wurtzite indium antimonide, [1-100]–[11-20] shear strain: +2.25% by PET-OMAD-S+D3(BJ) (machine-learned potential) => energy difference ΔE with respect to the unstrained lattice 0.772 meV/atom, shear stress τ 0.349 GPa
trigonal LaLuO2S (space group P3m1), biaxial ε_∥ = -0.75%, (0001) plane by SevenNet-l3i5 (machine-learned potential) => wavenumber of the lowest-lying optical phonon at the Brillouin zone centre (negative if imaginary) 41.51 cm^-1
cubic NaBaTiBiO6 (space group F-43m), at p = 3 GPa by DFT (LDA) => calculated E_g^dir 1.174 eV
BaCaSn2O6 (space group P4mm), on the lattice of BaCaTi2O6 by DFT-PBE => calculated energy gap 1.9 eV
BaPbSr2Hf4O12 (space group I4/mmm), +0.5% biaxial strain in the (001) plane by PBE0@PBE => calculated E_g^dir 6.014 eV
monoclinic hafnium ruthenium nitride (Hf2Ru5N7) (space group C2/m) by RPBE (remark: doubtful: it includes the strain energy of another functional's geometry) => ΔH_f 0.1 eV atom⁻¹
rutile titanium dioxide, biaxial ε_∥ = -1.5%, (110) plane by DFT-PBEsol => average volume per atom 10 A^3/atom [observed: unstrained TiO2 (P42/mnm): volume = 10.40 Å³/atom (diffraction)]
ScTeCl, isolated sheet, uniaxially strained in-plane by +1.2%, normal to a shortest lattice vector by hybrid DFT (HSE06) => calculated E_g^dir 3.143 eV
orthorhombic TiMnGa2 intermetallic (space group Cmmm), biaxial ε_∥ = +2.25%, (001) plane by DFT (LDA) => net magnetization 0.5 μ_B/atom
tetragonal rubidium copper vanadium nitride (RbCuVN2) (space group P-4m2) by RPBE (remark: doubtful: it includes the strain energy of another functional's geometry) => ΔH_f -0.1 eV atom⁻¹
hexagonal LiMgSn intermetallic (space group P63/mmc) by DFT-PBEsol => ΔH_f -0.3 eV atom⁻¹
trigonal HgZn7S6Te2 (space group P3m1) by DFT-PBEsol => average volume per atom 22 A^3/atom
orthorhombic strontium zirconium titanium oxide (Sr2ZrTiO6) (space group Pmm2) by DFT-PBE => D_calc 5.001 g/cm³, mean nearest-neighbour distance 2.088 Å, a-axis length 4.054 Å, b 8.024 Å, c-axis lattice parameter 4.188 Å, average distance from the Sr site to its 12 nearest neighbors 2.902 Å
rhombohedral sodium niobium oxide (NaNbO2) (space group R-3m) by optB88-vdW (remark: doubtful: it includes the strain energy of another functional's geometry) => energy difference ΔE with respect to the P3m1 phase -376.2 meV/atom
orthorhombic ZnSiN2 (space group Pna21) by r2SCAN+SOC => average volume per atom 10 A^3/atom
BiSb3SeTe5 (space group Cm) by HSE06@PBE (remark: doubtful: the gap is so narrow that the bands may be crossed or inverted) => calculated E_g^dir 0.035 eV
Ba3Ti2SnO9 (space group Amm2), +0.8% uniaxial strain along [001] by SevenNet-l3i5 (machine-learned potential) => average volume per atom 14 A^3/atom
wurtzite SnC (space group P63mc) by DFT-PBEsol => average volume per atom 16 A^3/atom
ScNbN2O (space group Cmmm), +1% uniaxial strain along [010] by DFT-PBE => a-axis length 5.489 Å, b 10.74 Å, c-axis lattice parameter 5.613 Å, D_calc 3.650 g/cm³, mean nearest-neighbour distance 1.962 Å, shortest Sc–neighbor distance in the first coordination shell 1.878 Å
tetragonal Mg2ScPO2 (space group I4/mmm) by r2SCAN+rVV10 (remark: doubtful: it includes the strain energy of another functional's geometry) => ΔH_f -2.4 eV atom⁻¹
monoclinic hafnium tantalum carbide (HfTaC2) (space group Cm) by rSCAN => density of states N(E) averaged over approximately E_F ± 0.4 eV 0.242 states/eV per atom
rhombohedral titanium tin nitride (TiSnN2) (space group R-3m), at p = 7.5 GPa by WC => calculated energy gap 0.0 eV
Ag3AuCu2Sn2 (space group Amm2), at 5 GPa by PBE+D3 => density of states N(E) averaged over approximately E_F ± 0.2 eV 0.260 states/eV per atom
Ba2ZrHfO6 (space group P4/mmm) by DFT-PBE => wavenumber of the lowest-lying optical phonon at the Brillouin zone centre (negative if imaginary) 74.77 cm^-1, average ε_∞ 4.755, long-wavelength index of refraction (isotropic average) 2.181, double refraction (n_e − n_o) 0.001